{"formula": "ordered PbS0.5Se0.5", "case": "isolated sheet", "xc": "r2SCAN", "lowest optical phonon at the zone centre (negative if imaginary) [cm⁻¹]": 33.51}
{"formula": "C2 Si1 Zr1", "sg": "#186", "xc": "PBEsol", "hole mass (harmonic mean over directions) [m_e]": 0.709}
{"formula": "3C-SiC", "xc": "SevenNet-0 (machine-learned potential)", "energy relative to the R3m structure [meV/atom]": -2.33}
{"formula": "Cu2 Ni3 Sn2", "sg": "#8", "case": "under biaxial strain of -1.2% in the (100) plane", "xc": "PBE", "lattice constant a [Å]": 11.34, "lattice constant b [Å]": 3.919, "lattice constant c [Å]": 5.212, "density [g/cm³]": 8.317, "mean distance to the nearest neighbour [Å]": 2.430, "shortest distance from Sn to its first shell of neighbours [Å]": 2.512}
{"formula": "ordered W0.75Mo0.25O3", "sg": "#25", "case": "+2.4% [010] uniaxial strain, lateral dimensions fixed", "xc": "PBE", "remark": "doubtful", "hole mass (harmonic mean over directions) [m_e]": 1.727, "energy relative to the unstrained cell [meV/atom]": 7.614}
{"formula": "Al6 As3 P2 Sb1", "sg": "#8", "case": "using the Ga6P2As3Sb cell parameters", "xc": "r2SCAN+D3(BJ)", "electron effective mass [electron masses]": 0.33}
{"formula": "Y2O3", "sg": "R-3c", "xc": "PBE", "formation energy [eV per atom]": -3.56, "experimental value": "Y2O3 (α, Ia-3): formation enthalpy -1905.4 kJ/mol, or -3.9496 eV/atom (298 K)"}
{"formula": "ordered Sn0.5Ge0.5O2", "sg": "#14", "case": "under biaxial strain of +1% in the (001) plane", "xc": "HSE06@PBE", "calculated band gap [eV]": 2.73}
{"formula": "TaW2Ti", "sg": "Pmmm", "xc": "EAM (force field)", "volume [Å³ per atom]": 16.7}
{"formula": "Ge1 O4 Zr1", "sg": "#11", "case": "-1% uniaxial strain parallel to [010]", "xc": "PBE", "remark": "doubtful", "hole mass (harmonic mean over directions) [m_e]": 2.538}
{"formula": "cubic Cs3Sb", "sg": "#225", "case": "+2.4% uniaxial strain parallel to [110]", "xc": "PBEsol", "remark": "doubtful", "mean electronic relative permittivity": 8.138, "long-wavelength refractive index (mean over directions)": 2.853, "experimental value": "unstrained Cs3Sb (phase not stated): refractive index 3.61 (at 1064 nm)"}
{"formula": "HfN", "sg": "P63mc", "xc": "PBEsol", "calculated band gap [eV]": 0.00, "experimental value": "HfN (Fm-3m): band gap 0 eV (a metal, no gap)"}
{"formula": "ordered Hf0.6Zr0.4S2", "case": "isolated sheet, uniaxial ε = +0.5% along the shortest lattice translation", "xc": "RPBE", "remark": "doubtful", "electron effective mass [electron masses]": 0.53}
{"formula": "ordered Rb0.5K0.5CdF3", "sg": "#225", "case": "using the RbKZn2F6 cell parameters", "xc": "PBE", "remark": "doubtful", "calculated smallest direct gap [eV]": 3.142}
{"formula": "La2LuCr3O9", "sg": "P63cm", "xc": "PBE+U", "formation energy [eV per atom]": -3.00}
{"formula": "fluorite-type CoSi2", "xc": "LDA", "density [g/cm³]": 5.177, "mean distance to the nearest neighbour [Å]": 2.289, "lattice constant a [Å]": 5.286, "mean distance from the Co site to its 8 nearest neighbours [Å]": 2.289, "experimental value": "density 4.94 g/cm³ (cubic, theoretical density), a = 5.365 Å"}